Simulation summary

1. ClBr in P2$_{1}$/c, no. 14: r2SCAN+D3(BJ) volume 31 Å³/atom
2. In2AlGaSe4 in C2: DFT (r2SCAN) formation energy -0.7 eV/atom
3. Al$_{2}$BAs$_{2}$Sb in Imm2, no. 44, on the lattice of Ga2BAs2Sb: HISS+SOC calculated smallest direct gap 2.320 eV
4. V$_{2}$Al in Cmcm, no. 63: hybrid DFT (HSE06) calculated band gap 0.0 eV
5. Bi2S2Se in C2/m: r2SCAN+D3(BJ) lattice constant a 7.038 Å, lattice constant b 4.063 Å, lattice constant c 9.765 Å, density 6.874 g/cm³, mean distance to the nearest neighbour 2.798 Å, mean distance from Bi to its 6 nearest neighbours 2.898 Å
6. MgScZr$_{2}$ in Pmm2, no. 25: DFT (r2SCAN) phonon-limited resistivity at 300 K 64 μΩ cm
7. Co$_{6}$CuRuAl$_{4}$ in I4mm, no. 107: DFT (LDA) (remark: doubtful: it includes the strain energy of another functional's geometry) formation energy -0.3 eV/atom
8. AuCuAl in Ama2, no. 40: PET-MAD-S 1.6 (machine-learned potential) bulk modulus 128 GPa
9. MgMnPt2 in Cmmm: BEEF-vdW net magnetic moment 1.1 μB/atom
10. MgPb4S5 in Immm: DFT-PBEsol (remark: without LO-TO splitting) highest zone-center phonon frequency 266 cm-1
11. ZrTa in P4/nmm, no. 129: EAM (force field) bulk modulus 150 GPa
12. Mo$_{4}$N$_{3}$ in I4/mmm, no. 139: DFT (r2SCAN) (remark: without LO-TO splitting) highest zone-center phonon frequency 596 cm-1
13. CdZnGeSe4 in I-4, +1.2% uniaxial strain along [100]: DFT (r2SCAN) lowest optical phonon at the zone centre (negative if imaginary) 63.60 cm⁻¹, mean electronic relative permittivity 6.951, long-wavelength refractive index (mean over directions) 2.636
14. Mg3MoW2Rh6 in Cmmm: SOGGA formation energy -0.3 eV/atom
15. LaPt5 in P6/mmm: hybrid DFT (HSE06) calculated band gap 0.0 eV; vs experiment: band gap 0 eV (CaCu5 type, a metal, no gap)
16. KHI$_{2}$ in I4/mcm, no. 140: DFT (r2SCAN) volume 35 Å³/atom
17. ZrSnSi2CGe3 in Cm: DFT (r2SCAN) (remark: without LO-TO splitting) highest zone-center phonon frequency 708 cm-1
18. Pb$_{3}$Zr$_{2}$TiO$_{9}$ in P3m1, no. 156: MS2 calculated band gap 3.0 eV
19. LiAlC$_{2}$O$_{6}$ in R$\bar{3}$, no. 148: DD-r2SCANH calculated smallest direct gap 9.500 eV
20. LaNi$_{2}$Ga in R$\bar{3}$m, no. 166: DFT-PBEsol elastic constant C13 58.85 GPa, elastic constant C33 127.8 GPa, elastic constant C44 21.40 GPa, Drude plasma energy (mean over directions) 4.770 eV, Drude plasma energy (in the basal plane) 5.234 eV, Drude plasma energy (along c) 3.672 eV
21. MgBr2 in R-3m: HSE06+D3 calculated band gap 5.7 eV; vs experiment: MgBr2 (P-3m1): band gap 8.2 eV
22. CdHg$_{2}$ZnTe$_{2}$S$_{2}$ in Cm, no. 8: DFT-PBEsol formation energy -0.3 eV/atom
23. SnSi3 in P-4m2, at 1 GPa: DFT (r2SCAN) lowest optical phonon at the zone centre (negative if imaginary) 105.4 cm⁻¹
24. HfPt in P4/nmm, no. 129: DFT-PBEsol volume 18 Å³/atom; vs experiment: HfPt (Pm-3m): volume 16.85 Å³/atom (diffraction)
25. Ge$_{2}$S$_{3}$Se in Cm, no. 8: DFT (LDA) formation energy -0.3 eV/atom
26. TaZr$_{3}$CN$_{3}$ in Pmm2, no. 25, on the lattice of HfZr3CN3: hybrid DFT (HSE06) (remark: doubtful: the k-mesh, or the interpolation on it, may be too coarse) density of states within about 0.2 eV of the Fermi level 0.256 states/eV per atom
27. TaNbMo$_{8}$ in P$\bar{1}$, no. 2: PET-MAD-S 1.6 (machine-learned potential) formation energy -0.1 eV/atom
28. LaCoSi in P4/nmm, no. 129, on the lattice of YCoSi: DFT (r2SCAN) (remark: without LO-TO splitting) highest zone-center phonon frequency 398 cm-1
29. Y$_{2}$CSe in R$\bar{3}$m, no. 166: hybrid DFT (HSE06) volume 20 Å³/atom
30. Cd$_{3}$HgSTe$_{3}$ in P3m1, no. 156: TASK mean electron effective mass 0.11 m_e
31. V$_{2}$CuC in R$\bar{3}$m, no. 166, on the lattice of V2RhC: DFT-PBEsol phonon-limited resistivity at 300 K 27 μΩ cm
32. Ga$_{2}$TaAsO$_{8}$ in Cmmm, no. 65, -3.6% biaxial strain in the (010) plane: DFT (LDA) volume 10 Å³/atom